Computed values

| formula | space group | system | functional | remark | result | observed |
|---|---|---|---|---|---|---|
| (001) Rh2Zn surface | I4/mmm, tetragonal | 5.5 Å thick layer | r2SCAN | - | mean NN distance 2.607 angstrom; slab thickness d between the centres of the outermost atoms 3.502 angstrom; minimum atomic pair distance r_min 2.607 angstrom | - |
| Hf2Ru6C | Fm-3m | - | r2SCAN | - | density of states within about 0.4 eV of the Fermi energy 0.924 states/eV per atom | - |
| LaCrO3 | R-3c | - | TASK | not the ground state | highest spin magnetic moment among all atomic sites 2.969 μB | LaCrO3 (Pnma): ordered moment = 2.8 μB (powder, for Cr, neutron diffraction) |
| ScBiSb2Se6 | Cm, monoclinic | - | MACE-MPA-0+D3(BJ) (machine-learned potential) | - | lowest ω_opt(Γ) (< 0 if imaginary) 46.02 cm-1 | - |
| Mg2Pb5Se7 | P-1, triclinic | neutral selenium-site vacancy (V(Se)) (site 4 of 4), 28-atom supercell, referenced to the pure elements | PET-OMat-S (machine-learned potential) | - | E_f 2.45 eV | - |
| Ca2Pt4Al3Si | P-4m2, tetragonal | neutral calcium-site vacancy (V(Ca)), 30-atom supercell, referenced to the pure elements | r2SCAN | - | E_f 3.34 eV | - |
| (110) PbBiO2Cl surface | Cmcm, orthorhombic | 20.4 Å thick layer | LDA | - | ionisation energy 5.58 eV | - |
| MgGa3 | Pm-3m | - | PET-OMAD-S (machine-learned potential) | - | atomic volume 17.7 A^3/atom | - |